Task: estimate the PBEsol result for N2 O1 Si1 Ti1 (Cc, No. 9) (+1% uniaxial strain along [001]).
Answer: a-axis length 9.525 Å, cell length b 5.785 Å, cell parameter along the c axis 5.137 Å, density ρ 2.816 g/cm^3, mean nearest-neighbour (NN) spacing 1.710 Å and min. Ti–1NN distance 1.808 Å

Q: What does PET-OMat-S (machine-learned potential) give for rock salt InTe (-1% uniaxial strain along [001])?
A: The lowest ω<sub>opt</sub>(Γ) (< 0 if imaginary) is 62.12 1/cm.

Task: estimate the LDA result for N4 Ti3 W1 (P-3m1, No. 164).
Answer: density of electronic states g(E) within roughly 0.2 eV on either side of the Fermi level 0.609 states/eV per atom

Q: What does r2SCAN give for magnetite (Fe3O4) (Fd-3m)?
A: The density of electronic states g(E) within roughly 0.4 eV on either side of the Fermi level is 0.431 states/eV per atom, the spin polarization around the Fermi energy is -78.70 % and the maximum site-projected spin moment is 3.792 Bohr magnetons.
In experiments on it, the ordered moment is 3.82 μB (for Fe, A site, polarized neutron diffraction).

Q: What does PBE+U give for K1 Li1 Mn3 O6 (C2, No. 5) (remark: doubtful: the run may have ended in a false, metastable or unconverged electronic or spin state)?
A: The electron effective mass is 3.82 m0.

Task: estimate the PBE+D3(BJ) result for CdI2-type PtO<sub>2</sub>.
Answer: a-axis length 3.147 Å, cell parameter along the c axis 4.145 Å, density ρ 10.61 g/cm^3, mean nearest-neighbour (NN) spacing 2.045 Å, min. O–1NN distance 2.045 Å and maximum distance from O to its first-shell neighbors 2.045 Å
When PtO2 (P-3m1) is measured, a = 3.1, c = 4.161 Å (α, CdI2 type, powder X-ray diffraction) and the density is 10.2 g/cm³.

Q: What does PBE+U give for KCr8O13 (R-3)?
A: The a-axis length is 7.821 Å and the cell parameter along the c axis is 14.06 Å.

Q: What does HSE06 give for Ba2 Hg1 Mn1 S4 (P4/mmm, No. 123) (+1.5% shear strain between [100] and [001])?
A: The computed E<sub>g</sub> is 0.0 eV.

Task: estimate the LDA result for Ag1 Fe1 H4 (Cmmm, No. 65) (remark: doubtful: it includes the strain energy of another functional's geometry).
Answer: formation energy 0.2 eV per atom

Q: What does MACE-MPA-0+D3(BJ) (machine-learned potential) give for Sb4S3Te3 (C2/m)?
A: The Voigt–Reuss–Hill shear modulus is 11.78 GPa, the modulus of elasticity (Hill average) is 31.03 GPa, the Poisson's ratio (Hill) is 0.317, the longitudinal sound velocity v<sub>l</sub> (polycrystalline) is 2.801 km s⁻¹, the transverse sound velocity v<sub>t</sub> of the polycrystalline aggregate is 1.450 km s⁻¹ and the Θ<sub>D</sub> (elastic) is 158.0 K.

Task: estimate the PBE result for a two-dimensional crystal of B1 N1 (+2.25% biaxial strain in its plane) (remark: without LO-TO splitting).
Answer: maximum zone-center phonon frequency (no LO-TO splitting) 1224 1/cm

Task: estimate the MACE-MPA-0 (machine-learned potential) result for Al1 In1 O3 (Cm, No. 8) (-2% biaxial strain in the (001) plane).
Answer: average volume per atom 11 Å^3/atom

Task: estimate the MACE-MPA-0 (machine-learned potential) result for O7 Te1 Zr4 (Pmm2, No. 25) (remark: doubtful: it relaxed to a cell whose proportions differ from the given one's by over 8%; without LO-TO splitting).
Answer: maximum zone-center phonon frequency (no LO-TO splitting) 620 1/cm

Task: estimate the GFN1-xTB (tight binding) result for C1 N1 Ti2 (R-3m, No. 166).
Answer: average volume per atom 10 Å^3/atom

Q: What does PBE give for HfVS4 (P-3m1)?
A: The magnetic moment is 0.2 μB/atom.

Q: What does PBEsol give for Co2 Mo1 (Fd-3m, No. 227) (+1.2% biaxial strain in the (001) plane)?
A: The magnetic moment is 0.5 μB/atom.

Task: estimate the PBE result for NiAs-type TiS (+0.75% biaxial strain in the (0001) plane).
Answer: density of electronic states g(E) within roughly 0.2 eV on either side of the Fermi level 0.673 states/eV per atom, mean carrier speed at the Fermi energy 2.634 10⁵ m/s, E<sub>strain</sub> 1.314 meV/atom and average in-plane stress (σ<sub>xx</sub> + σ<sub>yy</sub>)/2 (tensile > 0) 1.638 GPa

Task: estimate the LDA result for Ba1 O6 Pb1 Zr2 (P4/mmm, No. 123).
Answer: average volume per atom 14 Å^3/atom

Q: What does MACE-MPA-0 (machine-learned potential) give for Mg3 Se1 Te2 (I-4m2, No. 119)?
A: The Voigt–Reuss–Hill shear modulus is 13.93 GPa, the modulus of elasticity (Hill average) is 37.46 GPa, the elastic modulus C<sub>11</sub> is 63.75 GPa, the elastic modulus C<sub>12</sub> is 22.44 GPa, the elastic modulus C<sub>13</sub> is 33.76 GPa and the elastic modulus C<sub>33</sub> is 52.99 GPa.

Task: estimate the rigid-ion Morse (force field) result for cubic BaTiO3 (Pm-3m) (+1.6% biaxial strain in the (001) plane).
Answer: E<sub>strain</sub> 4.055 meV/atom and average in-plane stress (σ<sub>xx</sub> + σ<sub>yy</sub>)/2 (tensile > 0) 3.097 GPa

Q: What does GW (G₀W₀@PBE) give for La1 Lu1 O3 (P3m1, No. 156) (remark: doubtful: the k-points may have missed a band edge, or a crossing of bands)?
A: The computed E<sub>g</sub> is 4.7 eV.
Experimentally, La1 Lu1 O3 (Pnma) has an optical gap of 5.6 eV (at an unstated temperature, on a single crystal).

Q: What does LDA give for Al1 Na3 P2 (C2/c, No. 15) (-4.5% biaxial strain in the (001) plane)?
A: The harmonic mean of the directional hole effective masses is 1.220 m0.

Q: What does SevenNet-0+D3(BJ) (machine-learned potential) give for La2 O6 Pb1 Zr1 (P2<sub>1</sub>/c, No. 14)?
A: The compression modulus is 83 GPa.

Q: What does PBEsol give for α-TeO<sub>2</sub> (P4<sub>1</sub>2<sub>1</sub>2, No. 92)?
A: The a-axis length is 4.821 Å, the cell parameter along the c axis is 7.447 Å and the density ρ is 6.125 g/cm^3.
In the lab, it shows a = 4.796, c = 7.626 Å (paratellurite, single crystal) and a density of 5990 kg/m³ (tetragonal 422).